According to r2SCAN, monoclinic Ca2B6O11 (space group P21/c) has a free path beyond which half of the heat is carried at 300 K by the Boltzmann equation in r2SCAN of 41.4 nm and a share of the heat-carrying phonons' scattering that is by four-phonon collisions at 300 K by the Boltzmann equation in r2SCAN of 6.1 %.
When Fe3NiN (Pm-3m) is measured, the saturation moment per atom is 1.43 μB (powder). At the r2SCAN level, antiperovskite Fe3NiN shows a net moment of 1.77 μB/atom.
According to Eliashberg theory (on r2SCAN's linear response, with PBEsol's spin-orbit correction), BiIn2Se4 (space group Imma) has a Sommerfeld coefficient γ in r2SCAN, with any correction for spin-orbit coupling of 9.87 mJ/(mol K²), a superconducting temperature by anisotropic Eliashberg theory in r2SCAN, with any correction for spin-orbit coupling of 5.7 K, an electron-phonon coupling λ of 1.13, a superconducting temperature by isotropic Eliashberg theory in r2SCAN, with any correction for spin-orbit coupling of 5.6 K, a spread of the superconducting gap over the Fermi surface in r2SCAN, with any correction for spin-orbit coupling of 41 % and a London penetration depth without defects in r2SCAN, with any correction for spin-orbit coupling of 98 nm.
According to Boltzmann equation in r2SCAN, monoclinic BeSnAsP (space group Cc) has a share of the lattice thermal conductivity that is tunnelling between modes at 300 K by the Boltzmann equation in r2SCAN of 0.11 %, a ratio of the best direction's lattice thermal conductivity to the worst's at 300 K by the Boltzmann equation in r2SCAN of 1.10, a lattice thermal conductivity in its worst direction at 300 K by the Boltzmann equation in r2SCAN of 26.67 W/(m K), a mean width of the phonons, as a share of their frequency, at 300 K by the Boltzmann equation in r2SCAN of 0.40 % and a mean lattice thermal conductivity in r2SCAN at 300 K of 28.07 W/(m K).
At the r2SCAN level, orthorhombic Hg2ZnSe3 (space group Imm2) shows an energy of formation of -0.44 eV/atom.
At the r2SCAN level, monoclinic Al(NO3)3·6H2O(11-1) surface (space group C2/c) shows a surface energy of 0.20 J/m2.
At the r2SCAN level, tetragonal Ca5Ni2As (space group I4/mcm) shows a shear modulus of 22 GPa and a Young's modulus of 56 GPa.
According to r2SCAN, calcium ferrite-type SrSc2O4(100) surface has a surface energy of 1.21 J/m2.
At the r2SCAN level, hexagonal HfRu6P4 (space group P-6m2) shows an energy of formation of -0.75 eV/atom.
At the r2SCAN+U level, tetragonal Mn3Ta2O8 (space group I41/a) (remark: without LO-TO splitting) shows a top optical phonon of 875 cm-1.
According to the Boltzmann equation for a metal (r2SCAN, scaled by Ziman's formula, with PBEsol's spin-orbit correction), hexagonal Hf6PtSb2 (space group P-62m) has a phonon-limited resistivity at 77 K by Ziman's formula in r2SCAN, with any correction for spin-orbit coupling of 8.50 μΩ cm.
According to r2SCAN, orthorhombic NbSi (space group Cmcm) has a phonon-limited resistivity at 300 K along the best direction of 24.48 μΩ cm.
At the r2SCAN level, hexagonal Mg2Ni3Zn(21-30) surface (space group P63/mmc) (spin-unpolarized) shows a work function of 3.97 eV.
At the r2SCAN+rVV10 level, rhombohedral La2CoGaO6 (space group R-3) shows a volume of 11.2 Å³/atom.
At the Meep, on r2SCAN level, rhombohedral Tm3MgRh4 (space group R-3m) shows a contrast of the mask's dense lines of 94.8 % and a mask's difference in best focus between two pitches of 7.2 nm.
At the r2SCAN level, tetragonal Pt3Si2 (space group I4/mmm) shows a root-mean-square Fermi velocity of 8.85 10⁵ m/s, a plasma frequency along a of 7.30 eV, a plasma frequency along b of 7.30 eV and a plasma frequency along c of 4.00 eV.
At the r2SCAN level, orthorhombic V2As24O41 (space group P222) shows an energy of formation of -1.22 eV/atom.
Experiment gives IrSn1.5S1.5 (alloy, skutterudite-type, ordered anions, R-3) a density of 8.42 g/cm³ (298 K, X-ray density). According to r2SCAN, skutterudite Sn3Ir2S3 (space group R-3) has a density of 8.28 g/cm³, an energy above competing phases of -48 meV/atom and a cohesive energy of 4.67 eV/atom.
At the r2SCAN level, HfTi3C4 (space group Cmmm) shows a width of the hyperbolic range of photon energy of 0.00 eV, a chroma C* of 2, a lightness L* of 73.4, a redness a* of 1, a yellowness b* of 1 and a least plasma energy over polarisations of 3.65 eV.
Experimentally, SrSeO4 (orthorhombic) has a density of 4.25 g/cm³ (298 K). According to r2SCAN, tetragonal SrSeO4 (space group I41/a) has a density of 4.59 g/cm³, an energy above competing phases of 9 meV/atom and a cohesive energy of 4.46 eV/atom.
At the r2SCAN level, rhombohedral LuSb3O6 (space group R-3) shows a highest vibration at Γ, without the longitudinal shift of 687 cm⁻¹, a scattering efficiency of the strongest Raman line between 120 and 400 cm⁻¹ of 355.2 10⁻⁹ per cm and steradian, a share of the strongest Raman line between 120 and 400 cm⁻¹ in the spectrum's area of 10 % and a scattering efficiency of all the Raman lines between 120 and 400 cm⁻¹, longitudinal ones aside of 1638.7 10⁻⁹ per cm and steradian.
At the r2SCAN, of the electrons alone, at long wavelengths level, monoclinic PbNd2Si2Se8 (space group C2/c) shows a birefringence of 0.119 and a refractive index of 2.697.
According to r2SCAN+rVV10, Hf2InC MAX phase (space group P63/mmc) has a width of the hyperbolic range of photon energy of 0.00 eV, a chroma C* of 1, a lightness L* of 75, a redness a* of 1, a yellowness b* of 0.0 and a least plasma energy over polarisations of 2.07 eV.
According to r2SCAN, PrNdCo4 (space group Pmmm) (remark: 4f moments left out) has a largest atomic moment of 1.71 μB, a magnetisation of 0.00 T, a size of the spin polarisation at Fermi level of 0.00 % and a lead of parallel spins over the best other order of -54 meV per magnetic atom.